Computed values

At the DFT-PBEsol level, CrNbSe₄ (P6̄m2, hexagonal) (remark: doubtful: it includes the strain energy of another functional's geometry) shows an enthalpy of formation of -0.64 eV per atom.
According to PET-OMAD-S (machine-learned potential), Nb₂CN (I4/mmm, tetragonal) has an energy relative to the ordered P4/nmm structure of -5.637 meV atom⁻¹.
At the PW91 level, Ta₂CN (C2/m, monoclinic) shows a density of states N(E) averaged over approximately E_F ± 0.2 eV of 0.307 states/eV per atom.
According to TPSS, BaSrTiPbO₆ (Pmm2, orthorhombic) (+1.6% biaxial strain in the (001) plane) (remark: doubtful) has a harmonic average of the effective mass of holes over crystal directions of 1.190 m_e.
At the PBEsol+D3(BJ) level, NaTl-type LiZn (Fd-3m) shows a density of states N(E) averaged over approximately E_F ± 0.2 eV of 0.293 states/eV per atom and a Fermi velocity averaged over the Fermi surface of 10.44 10⁵ m/s.
At the DFT-PBE level, cadmoselite (cadmium selenide) (+2.4% biaxial strain in the (0001) plane) (remark: without LO-TO splitting) shows a highest Γ-point phonon frequency of 171 1/cm.
At the PET-OMat-S (machine-learned potential) level, W₃MoGe₂Si₆ (C2/m, monoclinic) shows a cell volume per atom of 14.1 Å^3/atom.
According to PW91, wurtzite GaP (P63mc) (+1.6% uniaxial strain along [11-20]) has a theoretical lowest direct bandgap of 1.200 eV. Measurements on GaP (P63mc) find a band gap of 2.19 eV (nanostructure, film, 10 K, photoluminescence excitation).